Q: What does HSE06 hybrid DFT give for PbCd2SeTe2 (P3m1) (at 0.5 GPa)?
A: The lattice constant a is 4.564 Å, the lattice constant c is 24.05 Å, the density is 5.866 g/cm³, the mean distance to the nearest neighbour is 2.815 Å, the shortest distance from Te to its first shell of neighbours is 2.797 Å and the longest distance from Te to its first shell of neighbours is 3.255 Å.

Task: estimate the r2SCAN meta-GGA result for Pd4Ag5 (C2/m, #12) ((001)-plane biaxial strain: +1.5%).
Answer: lattice constant a 9.053 Å, lattice constant b 4.099 Å, lattice constant c 8.416 Å, density 10.88 g/cm³, mean distance to the nearest neighbour 2.797 Å and shortest distance from Ag to its first shell of neighbours 2.780 Å

Task: estimate the r2SCAN meta-GGA result for Mo4WAl (C2/m).
Answer: lattice constant a 9.893 Å, lattice constant b 3.145 Å, lattice constant c 6.315 Å, density 10.61 g/cm³, mean distance to the nearest neighbour 2.689 Å and β of the conventional cell 108.8 °

Task: estimate the GGA-PBEsol result for NpCuPO (P4/nmm, #129) (uniaxially strained by +1.6% along [001]).
Answer: lattice constant a 3.700 Å, lattice constant c 8.187 Å, density 10.30 g/cm³, mean distance to the nearest neighbour 2.308 Å, shortest distance from O to its first shell of neighbours 2.270 Å and longest distance from O to its first shell of neighbours 2.270 Å
As measured, unstrained NpCuPO (P4/nmm) has a = 3.773 Å (single crystal, 100 K, single-crystal X-ray diffraction).

Q: What does r²SCAN+D3(BJ) give for InSb4Te7 (P-3m1, #164) ((0001)-plane biaxial strain: -1.6%)?
A: The lattice constant a is 4.219 Å, the lattice constant c is 24.57 Å, the density is 6.555 g/cm³, the mean distance to the nearest neighbour is 3.018 Å, the shortest distance from Te to its first shell of neighbours is 2.986 Å and the longest distance from Te to its first shell of neighbours is 3.163 Å.

Task: estimate the r2SCAN meta-GGA result for Hf2O3 (C2/m, #12) (uniaxially strained by -0.75% along [010]).
Answer: lattice constant a 5.401 Å, lattice constant b 9.101 Å, lattice constant c 5.429 Å, density 10.48 g/cm³, mean distance to the nearest neighbour 2.135 Å and shortest distance from Hf to its first shell of neighbours 2.101 Å

Q: What does r2SCAN meta-GGA give for Tl2AsBi (I-42d, #122) ((110)-plane biaxial strain: +1.2%)?
A: The lattice constant a is 6.615 Å, the lattice constant c is 13.21 Å, the density is 7.959 g/cm³, the mean distance to the nearest neighbour is 2.805 Å, the shortest distance from Bi to its first shell of neighbours is 2.977 Å and the longest distance from Bi to its first shell of neighbours is 2.996 Å.

Q: What does r2SCAN meta-GGA give for TiRu6Si5 (Cmmm, #65) (uniaxially strained by +0.5% along [010])?
A: The lattice constant a is 4.136 Å, the lattice constant b is 12.53 Å, the lattice constant c is 5.863 Å, the density is 8.688 g/cm³, the mean distance to the nearest neighbour is 2.519 Å and the shortest distance from Ru to its first shell of neighbours is 2.506 Å.

Task: estimate the r2SCAN meta-GGA result for Au2In2SnSb (R3m, #160).
Answer: lattice constant a 4.624 Å, lattice constant c 24.11 Å, density 9.641 g/cm³ and mean distance to the nearest neighbour 2.859 Å

Q: What does r2SCAN meta-GGA give for Co2C (Pnnm, #58) (uniaxially strained by -1.5% along [100])?
A: The lattice constant a is 4.258 Å, the lattice constant b is 4.356 Å, the lattice constant c is 2.871 Å, the density is 8.100 g/cm³, the mean distance to the nearest neighbour is 1.880 Å and the shortest distance from Co to its first shell of neighbours is 1.880 Å.
Experimentally, Co2C (Pnnm) has a = 4.447, b = 4.371, c = 2.897 Å (X-ray powder diffraction, on the paper's own axes). Experimentally, unstrained Co2C (Pnnm) has a density of 7.651 g/cm³ (X-ray).

Task: estimate the r2SCAN meta-GGA result for Sc5HfN5 (C2/m) (at 9 GPa).
Answer: lattice constant a 9.969 Å, lattice constant b 4.439 Å, lattice constant c 6.288 Å, density 5.959 g/cm³, mean distance to the nearest neighbour 2.184 Å and shortest distance from Hf to its first shell of neighbours 2.213 Å

Q: What does r2SCAN meta-GGA give for TiCoRhSi (Cmmm) (at 10 GPa)?
A: The lattice constant a is 5.424 Å, the lattice constant b is 6.595 Å, the lattice constant c is 10.84 Å, the density is 8.148 g/cm³, the mean distance to the nearest neighbour is 2.515 Å and the shortest distance from Si to its first shell of neighbours is 2.495 Å.

Task: estimate the r2SCAN meta-GGA result for Nb4Al3 (I4/mmm, #139) ((001)-plane biaxial strain: +3%).
Answer: lattice constant a 3.534 Å, lattice constant c 20.24 Å, density 5.948 g/cm³, mean distance to the nearest neighbour 2.820 Å, shortest distance from Nb to its first shell of neighbours 2.808 Å and longest distance from Nb to its first shell of neighbours 3.534 Å

Q: What does GGA-PBEsol give for TaNbV2O6 (R3, #146)?
A: The lattice constant a is 4.934 Å, the lattice constant c is 15.06 Å, the density is 7.401 g/cm³ and the mean distance to the nearest neighbour is 2.025 Å.

Q: What does r2SCAN meta-GGA give for In3Al2P5 (C2/m, #12) ((001)-plane biaxial strain: +1.2%)?
A: The lattice constant a is 12.69 Å, the lattice constant b is 3.788 Å, the lattice constant c is 9.227 Å, the density is 4.796 g/cm³, the mean distance to the nearest neighbour is 2.606 Å and the shortest distance from Al to its first shell of neighbours is 2.543 Å.

Q: What does r2SCAN meta-GGA give for Ag5Li3 (P4/mmm, #123) (at p = 6 GPa)?
A: The lattice constant a is 2.882 Å, the lattice constant c is 14.93 Å, the density is 7.498 g/cm³, the mean distance to the nearest neighbour is 2.721 Å, the shortest distance from Li to its first shell of neighbours is 2.619 Å and the longest distance from Li to its first shell of neighbours is 2.882 Å.